Calculations on neutral H at an interstitial site (H_{i}) in HfFeCo4 (#216) (supercell size: 24 atoms) with LDA yield an electronic DOS in a window of about ±0.4 eV centered on the Fermi energy of 1.320 states/eV per atom, a spin polarisation in the vicinity of the Fermi level of -55.78 %, a net spin magnetisation per cell of 27.82 μ_B and a largest on-site spin moment of 2.668 μ_B. With HSE12, we obtain for Y7LuAsP3Te4 (#5) (intermediate defect pair) an electronic DOS in a window of about ±0.4 eV centered on the Fermi energy of 0.287 states/eV per atom. With vdW-DF3-opt2, we obtain for the (10-10) surface of Ti6CuGa2 (P-62m) (12.6 Å film) a vacuum work function of 4.33 eV. Calculations on the Ag2CuSnSe4 (100) surface (#121) (d_slab = 5.7 Å) with SevenNet-l3i5 (machine-learned potential) yield a surface energy γ of 0.39 J m⁻². Calculations on the Ba6PtAs2 (010) surface (#12) (d_slab = 9.2 Å) with rMS-RPBEl yield a vacuum work function of 1.91 eV. With PBEsol, we obtain for the neutral Al vacancy (VAl) (next to 1 Cu and 3 Pt) in PtCuAl4 (#12) (supercell size: 36 atoms) (remark: doubtful) an electronic DOS in a window of about ±0.4 eV centered on the Fermi energy of 0.351 states/eV per atom. With r2SCAN, we obtain for Zr4Rh4InGa3 (#44) a cell volume per atom of 17.4 Å^3/atom. With HSEsol, we obtain for SrEuMg2Bi4 (#63) a magnetic moment per atom of 0.87 μB/atom. Calculations on the AgIn2SbTe2 (100) surface (#36) (d_slab = 13.7 Å) with PET-OMat-S (machine-learned potential) yield a surface energy γ of 0.18 J m⁻². Calculations on Ba2SrCaS4 (Cmmm) with PBEsol yield a Hill shear modulus of 29.86 GPa, an E_Hill of 74.88 GPa, a Sr3CaS4–Ba3CaS4 mixing energy (Cmmm endmembers as reference) of 39.08 meV/atom, a Poisson's ratio (Hill) of 0.254, an aggregate compressional wave velocity VP of 4.844 km/s and a polycrystalline shear wave velocity of 2.783 km/s. With r2SCAN, we obtain for the Sn2Si3C4Ge (010) surface (#44) (d_slab = 6.9 Å) a surface energy γ of 1.32 J m⁻². Calculations on Rb4HfTe4 (I-42m) with PET-MAD-S 1.6 (machine-learned potential) yield a formation enthalpy of -1.25 eV per atom. With r2SCAN, we obtain for a neutral Sc vacancy in ScRuPb2O6 (P21/c) (40-atom cell) (remark: not the ground state) an electronic DOS in a window of about ±0.4 eV centered on the Fermi energy of 0.222 states/eV per atom, a spin polarisation in the vicinity of the Fermi level of 69.30 %, a net spin magnetisation per cell of 8.991 μ_B and a largest on-site spin moment of 1.645 μ_B. Calculations on Co2Ni2PdSi10 (#44) with WC (remark: doubtful: it includes the strain energy of another functional's geometry) yield a Co2Ni3Si10–Co2Pd3Si10 mixing energy (Immm endmembers as reference) of 8.339 meV/atom. Calculations on Tl2ReBr6 (C2/m) with HSE06 (remark: not the ground state; doubtful: it includes the strain energy of another functional's geometry) yield a formation enthalpy of -0.74 eV per atom. Calculations on Au substituting for Cu in Cu2SnTe3 (Cm) (1 in 10) with PET-OMAD-S (machine-learned potential) yield a substitution energy of 0.24 eV. Calculations on the MgSc3Ru2 (110) surface (#123) (d_slab = 4.5 Å) with optPBE-vdW yield a computed band gap of 0.00 eV. With PBEsol, we obtain for neutral As on the Cu site (AsCu) in BaCuAs (#194) (supercell size: 24 atoms) an electronic DOS in a window of about ±0.4 eV centered on the Fermi energy of 0.236 states/eV per atom. With PBEsol, we obtain for Al-site Ir (IrAl) in delafossite AgAlO2 (#166) (1 in every 7 substituted) a computed maximum gap around the Fermi energy of 0.686 eV and a computed highest occupied to lowest unoccupied eigenvalue gap of 0.686 eV. In experiments on undoped AgAlO2 (3-layer polytype, R-3m), the band gap is 3.2 eV (powder, diffuse reflectance). Calculations on P-site Te (TeP) in a sheet of RhPCl2 (1 in every 9 substituted) with PBEsol (remark: doubtful: the cell isn't fully relaxed) yield an EA of 5.47 eV. Calculations on Ru-site Fe (FeRu) (site 3 of 6) in Ru6NiCu2Al5 (#99) (16.7% Fe doping) with LAK (remark: doubtful: the cells may be in different spin or electronic states, so their differences needn't come from the stated change) yield an electronic DOS in a window of about ±0.4 eV centered on the Fermi energy of 0.629 states/eV per atom and a net spin magnetisation per cell of 5.739 μ_B. With SG4, we obtain for Ba3As2S8 (P-3m1) a median optical transition energy of 5.750 eV. With PBEsol, we obtain for Sn-site Nb (NbSn) in SnSi2Ge3 (#4) (1 in every 4 substituted) a net spin magnetisation per cell of 0.990 μ_B and a largest on-site spin moment of 0.643 μ_B. With HSE06, we obtain for the SrPtO3 (10-11) surface (#148) (d_slab = 9.2 Å) an average nearest-neighbor distance ⟨dNN⟩ of 2.010 Å, a slab thickness d between the centres of the outermost atoms of 9.383 Å and a shortest interatomic distance d_min of 1.800 Å. Calculations on the neutral In vacancy (VIn) (site 1 of 2) in Co3Ni3In2 (#38) (supercell size: 32 atoms) with PBEsol yield an electronic DOS in a window of about ±0.4 eV centered on the Fermi energy of 1.284 states/eV per atom, a spin polarisation in the vicinity of the Fermi level of -61.56 %, a net spin magnetisation per cell of 20.54 μ_B and a largest on-site spin moment of 1.632 μ_B. Calculations on the neutral O vacancy (VO) (next to 2 Cu and 4 Mg) in Mg5CuNi2O8 (#123) (32-atom simulation cell, with respect to the elemental phases) with r2SCAN yield an E_form of 4.72 eV. With r2SCAN, we obtain for Pt-site Ni (NiPt) (site 2 of 3) in FePt5 (#12) (1 in every 40 substituted) (remark: doubtful) an electronic DOS in a window of about ±0.4 eV centered on the Fermi energy of 0.864 states/eV per atom, a spin polarisation in the vicinity of the Fermi level of -2.83 %, a net spin magnetisation per cell of 1.516 μ_B and a largest on-site spin moment of 3.504 μ_B. With r2SCAN, we obtain for MgZrAl (P-62m) a cell volume per atom of 19.9 Å^3/atom. Calculations on the (110) surface of CoAgCu (C2/m) (10.1 Å film) with EAM (force field) yield a surface energy γ of 1.52 J m⁻². With MGGAC, we obtain for neutral O at an interstitial site (O_{i}) in Y2Ir3Zn (#166) (supercell size: 24 atoms) an electronic DOS in a window of about ±0.4 eV centered on the Fermi energy of 0.585 states/eV per atom. Calculations on MgCo6AsP3 (P-6m2) with PBEsol yield an electronic DOS in a window of about ±0.4 eV centered on the Fermi energy of 0.612 states/eV per atom. With r2SCAN, we obtain for YScIn2N4 (C2/m) a formation enthalpy of -0.97 eV per atom.